{"compound": "MoO3", "space_group": "Pna21, #33", "method": "r2SCAN+U", "volume [Å³ per atom]": 14.2, "measured": "MoO3 (Pnma): volume = 12.69 Å³/atom (diffraction)"}
{"compound": "GaSb3O14P2", "space_group": "R-3m, #166", "method": "r2SCAN+rVV10", "volume [Å³ per atom]": 12.5}
{"compound": "CoScSi", "space_group": "Pnma, #62", "method": "GGA-PBEsol", "volume [Å³ per atom]": 14.2}
{"compound": "4H-MnSrO3", "space_group": "P63/mmc, #194", "method": "r²SCAN", "volume [Å³ per atom]": 11.6, "measured": "volume = 11.64 Å³/atom (diffraction)"}
{"compound": "ordered Sn0.1Si0.9", "space_group": "I-4, #82", "method": "r²SCAN", "volume [Å³ per atom]": 21.4}
{"compound": "BaScO3", "space_group": "Pm-3m", "method": "r²SCAN", "volume [Å³ per atom]": 14.6}
{"compound": "ZrPa2N3", "space_group": "Immm, #71", "method": "r²SCAN", "volume [Å³ per atom]": 14.9}
{"compound": "3R-ZrCl2", "method": "r2SCAN+rVV10", "volume [Å³ per atom]": 21.4, "measured": "volume = 21.33 Å³/atom (diffraction)"}
{"compound": "Al2Zn7Ge7As16", "space_group": "P-4, #81", "system": "non-spin-polarized", "method": "HSE", "volume [Å³ per atom]": 22.8}
{"compound": "K2BiPaO6", "space_group": "Fm-3m", "method": "GGA-PBEsol", "volume [Å³ per atom]": 15.4}
{"compound": "Cd3PtS4", "space_group": "P-43m", "method": "r2SCAN+rVV10", "volume [Å³ per atom]": 23.8}
{"compound": "LiPr2Ni2", "space_group": "Cmmm", "method": "r²SCAN", "volume [Å³ per atom]": 23.1}
{"compound": "ordered Hf0.5Zr0.5O2", "space_group": "I-4m2, #119", "method": "r²SCAN", "volume [Å³ per atom]": 14.2}
{"compound": "Sb2SeS2", "space_group": "Pnma, #62", "method": "r2SCAN+rVV10", "volume [Å³ per atom]": 25.7}
{"compound": "Y7LaO12", "space_group": "C2/c, #15", "method": "r²SCAN", "volume [Å³ per atom]": 15.3}
{"compound": "La17Cu6CmO36", "space_group": "C2/m, #12", "method": "r2SCAN+U", "volume [Å³ per atom]": 14.8}
{"compound": "ScBe3N3", "space_group": "P63/mmc, #194", "method": "r2SCANh", "volume [Å³ per atom]": 8.1}
{"compound": "AlGa15Ca8O32", "space_group": "Pm, #6", "method": "r²SCAN", "volume [Å³ per atom]": 10.2}
{"compound": "LiCoGa2", "space_group": "Fm-3m", "method": "r2SCAN+rVV10", "volume [Å³ per atom]": 12.2}
{"compound": "Pt2Nb4N3", "space_group": "R-3m", "method": "r²SCAN", "volume [Å³ per atom]": 12.6}
{"compound": "Ag2Cu2TeO6", "space_group": "C2/m", "method": "r²SCAN", "volume [Å³ per atom]": 13.7}
{"compound": "Al2ZnRu3Ti6", "space_group": "I4/mmm, #139", "method": "r²SCAN", "volume [Å³ per atom]": 15.1}
{"compound": "IrRhSe3", "space_group": "Pna21, #33", "method": "r²SCAN", "volume [Å³ per atom]": 18.4}
{"compound": "CuPt2Ir2", "space_group": "R-3m, #166", "method": "r²SCAN", "volume [Å³ per atom]": 14.2}